cesium lithium osmium oxide Cs2LiOsO6 (Fmm2, orthorhombic)
functional: r2SCAN
largest atom-resolved magnetic moment: 0.81 μB
μ_0M_s: 0.00 T
energetic preference for ferromagnetism over the lowest-lying alternative ordering: -2 meV per magnetic atom

Ca2ReMnH6 (Fm-3m)
functional: r2SCAN
largest atom-resolved magnetic moment: 2.99 μB
μ_0M_s: 0.00 T
energetic preference for ferromagnetism over the lowest-lying alternative ordering: -99 meV per magnetic atom

K2FeS2F (P-3m1)
functional: r2SCAN
largest atom-resolved magnetic moment: 3.81 μB
μ_0M_s: 0.00 T
energetic preference for ferromagnetism over the lowest-lying alternative ordering: -77 meV per magnetic atom

hafnium osmium bromide Hf2OsBr2 (I4/mmm, tetragonal)
functional: r²SCAN+rVV10
largest atom-resolved magnetic moment: 0.07 μB
μ_0M_s: 0.03 T
absolute value of the spin polarization at EF: 1 %

titanium iron arsenide TiFeAs (P-62m, hexagonal)
functional: r²SCAN+rVV10
largest atom-resolved magnetic moment: 2.16 μB
μ_0M_s: 0.00 T
absolute value of the spin polarization at EF: 0.0 %
energetic preference for ferromagnetism over the lowest-lying alternative ordering: -81 meV per magnetic atom

spinel Co2TiO4 (Fd-3m, cubic)
functional: r²SCAN+rVV10
largest atom-resolved magnetic moment: 2.54 μB
μ_0M_s: 0.00 T
experiment: Co2TiO4 (alloy, Fd-3m): ordered moment = 2.11 μB (for Co, 1.6 K, neutron powder diffraction)

antiperovskite FeNi3N
functional: r2SCAN
largest atom-resolved magnetic moment: 3.36 μB
μ_0M_s: 0.97 T
absolute value of the spin polarization at EF: 68 %
energetic preference for ferromagnetism over the lowest-lying alternative ordering: 6 meV per magnetic atom
experiment: (Fe0.25Ni0.75)4N (alloy, γ' perovskite-type, Pm-3m): saturation moment per atom = 0.678 μB (powder, 80 K, vibrating sample magnetometer)

spinel CoMn2O4
functional: r²SCAN+U+rVV10
remark: the magnetic order is undecided
largest atom-resolved magnetic moment: 3.32 μB
μ_0M_s: 0.00 T
energetic preference for ferromagnetism over the lowest-lying alternative ordering: -59 meV per magnetic atom
experiment: CoMn2O4 (spinel): saturation moment per atom = 0.014 μB (4 K)

manganese rhodium telluride Mn5Rh4Te5 (I-4, tetragonal)
functional: r2SCAN
largest atom-resolved magnetic moment: 4.12 μB
μ_0M_s: 0.88 T
absolute value of the spin polarization at EF: 73 %
energetic preference for ferromagnetism over the lowest-lying alternative ordering: 50 meV per magnetic atom

uranium cobalt carbide UCo3C (Pm-3m, cubic)
functional: r2SCAN
largest atom-resolved magnetic moment: 2.23 μB
μ_0M_s: 0.23 T
absolute value of the spin polarization at EF: 91 %
energetic preference for ferromagnetism over the lowest-lying alternative ordering: -45.6 meV per magnetic atom

Ni2FeO3(OH) (Pm, monoclinic)
functional: r²SCAN+U
largest atom-resolved magnetic moment: 3.79 μB
μ_0M_s: 0.16 T
energetic preference for ferromagnetism over the lowest-lying alternative ordering: -93 meV per magnetic atom

lithium manganese nitride LiMnN (F-43m, cubic)
functional: PBE
largest atom-resolved magnetic moment: 3.36 μB
μ_0M_s: 0.00 T
energetic preference for ferromagnetism over the lowest-lying alternative ordering: -407 meV per magnetic atom